Calculated properties

Calculations on intermetallic Ti4MoWAl6 (C2/m) with PET-OMat-S (machine-learned potential) yield a G_Hill of 67.53 GPa, a modulus of elasticity (Hill average) of 173.0 GPa, a VRH Poisson's ratio of 0.281, a speed of sound (longitudinal, polycrystalline) of 6.330 km s⁻¹, a polycrystalline transverse sound velocity of 3.494 km s⁻¹ and a θ_D^el of 461.6 K.

With r2SCAN meta-GGA, we obtain for In4BSb5 (R3m) a θ_D^el of 204.4 K.

With PBEsol+DMFT, we obtain for intermetallic ScCo4Zn (F-43m) (+3% uniaxial strain along [111]) a largest persistent d-electron local moment in the paramagnet of 0.595 μ_B, a maximum equal-time d-shell moment of 1.519 μ_B and a quasiparticle mass enhancement of 2.003.

Calculations on PbZn3Se2Te2 (Amm2) with GGA-PBEsol yield an E_form of -0.40 eV per atom.

Calculations on Pb4SSeTe2 (Pm) with r2SCAN+rVV10 yield a V/N of 31.9 Å³/atom.

Calculations on Ag3TaSSe3 (R3m) with GGA-PBEsol (remark: without LO-TO splitting) yield a top zone-centre optical mode of 378 cm-1.

Calculations on NaBaAgGeSe4 (I-4) (on the lattice of NaBaAgSnSe4) with HISS yield a theoretical bandgap of 2.34 eV.

With BLYP, we obtain for bct In (+2% uniaxial strain along [001], other dimensions held) a theoretical bandgap of 0.00 eV. Experimentally, unstrained In (I4/mmm) has a band gap of 0 eV (a metal, no gap).

With r2SCAN+D3(BJ)-ATM, we obtain for the calcium lanthanum indium oxide CaLa2InO (P4/mmm) a V/N of 25.0 Å³/atom.

With r2SCAN meta-GGA, we obtain for LaCoNiAs2 (I-4m2) (-2% uniaxial strain along [001]) (remark: doubtful: it relaxed to a cell whose proportions differ from the given one's by over 8%) a magnetic moment per atom of 0.37 μB/atom.

With r2SCAN meta-GGA, we obtain for β-Nb2C an electronic DOS in a window of about ±0.4 eV centered on the Fermi energy of 0.451 states/eV per atom and a highest Γ-point phonon frequency of the simulation cell of 641.0 cm-1.

Calculations on cubic perovskite BaZrO3 (-1% uniaxial strain along [001]) with GW (G₀W₀@HSE06) yield a theoretical minimum direct band gap of 5.419 eV. In experiments on unstrained BaZrO3 (cubic perovskite, Pm-3m), the smallest direct gap is 4.86 eV (UV-visible transmittance).

With r2SCAN meta-GGA, we obtain for the tantalum zirconium titanium nitride TaZr4TiN6 (P4mm) an E_form of -1.76 eV per atom.

With DFT-LDA, we obtain for Ba2NCl (R-3m) (remark: doubtful) an ε_s of 41.0.

With GGA-PBEsol, we obtain for YCs2BiSeS3 (Pm) (remark: without LO-TO splitting) a top zone-centre optical mode of 245 cm-1.

With r2SCAN+D3(BJ)+SOC, we obtain for intermetallic LaAg2Al2 (I4/mmm) (+3% uniaxial strain along [110], other dimensions held) an electronic DOS in a window of about ±0.2 eV centered on the Fermi energy of 0.543 states/eV per atom, a strain energy of 6.499 meV/atom and an applied uniaxial stress (σ > 0 for tension) of 3.179 GPa.

With HSE06 hybrid DFT, we obtain for Zn5SSe4 (R3m) (remark: without LO-TO splitting) a top zone-centre optical mode of 316 cm-1.

Calculations on the cesium potassium sodium antimonide CsKNaSb (P-3m1) (-1.5% uniaxial strain along [11-20]) with rev-vdW-DF2 yield a theoretical bandgap of 0.35 eV.

With r2SCAN meta-GGA, we obtain for Ag2HgGeTe2S2 (C2) a mean interatomic distance between sulfur and its 4 nearest neighbouring atoms of 2.501 Å and a mean interatomic distance between tellurium and its 4 nearest neighbouring atoms of 2.765 Å.

Calculations on intermetallic IrAuCu2 (R3m) with r2SCAN meta-GGA yield an electronic DOS in a window of about ±0.2 eV centered on the Fermi energy of 0.614 states/eV per atom and an average band velocity magnitude at E_F of 4.523 10⁵ m/s.

With GGA-PBEsol, we obtain for B2 CoAl (Pm-3m) (+3% biaxial strain in the (111) plane, other dimensions held) (remark: without LO-TO splitting) a top zone-centre optical mode of 333 cm-1.

Calculations on the thallium zirconium fluoride Tl2ZrF6 (P-3m1) (at 7.5 GPa) with TPSSh yield a theoretical minimum direct band gap of 5.641 eV.

Calculations on AgSO4 (P-1) with MACE-MPA-0 (machine-learned potential) (remark: without LO-TO splitting) yield a top zone-centre optical mode of 964 cm-1. In the lab, AgSO4 (beta, monoclinic CuSO4-related, P21/c) shows a highest zone-centre phonon of 1184 cm⁻¹ (powder, Raman spectroscopy).

Calculations on 2H-ScCuO2 (P63/mmc) (+1.12% shear strain between [0001] and [11-20]) with LDA+U yield a theoretical minimum direct band gap of 2.724 eV. Experiment gives unstrained ScCuO2 (3-layer polytype, R-3m) an optical gap of 3.88 eV (powder, UV-vis absorption spectra).

Calculations on Sn2TaS3Te3 (P3m1) with HSE12s yield an electronic DOS in a window of about ±0.2 eV centered on the Fermi energy of 0.446 states/eV per atom.

Calculations on tetragonal BaTiO3 (P4mm) (-1.6% biaxial strain in the (110) plane) with DFT-LDA yield an average high-frequency dielectric constant of 6.235 and a long-wavelength index of refraction (isotropic average) of 2.497. Measurements on unstrained BaTiO3 (P4mm) find an electronic permittivity of 5.4 and a refractive index of 2.39 (single crystal, wavelength not explicitly stated).

With HSE06 hybrid DFT, we obtain for intermetallic FeGa (P6/mmm) an E_form of -0.09 eV per atom.

Calculations on intermetallic V6Mo3ZnW2 (Immm) with r2SCAN meta-GGA yield an E_form of -0.08 eV per atom.

With SCAN+rVV10, we obtain for intermetallic ZrV2 (I4/mmm) an electronic DOS in a window of about ±0.2 eV centered on the Fermi energy of 1.220 states/eV per atom and an average band velocity magnitude at E_F of 2.795 10⁵ m/s.

Calculations on Cd2AlPN4 (Pmn21) with r2SCAN meta-GGA yield a cell parameter a of 6.124 Å, a unit-cell parameter b of 5.931 Å, a cell parameter along the c axis of 5.310 Å, a calculated density of 5.835 g/cm³, an average nearest-neighbor distance of 1.828 Å and a mean interatomic distance between phosphorus and its 4 nearest neighbouring atoms of 1.664 Å.

With HSE06 hybrid DFT, we obtain for HgCdSTe (R3m) (on the lattice of HgZnSTe) a theoretical bandgap of 0.00 eV.

Calculations on intermetallic PtNi3Al4 (Im-3m) with GGA-PBEsol yield an electron-phonon coupling strength λ of 0.390 and an electron mean free path λ (300 K) of 12.17 nm.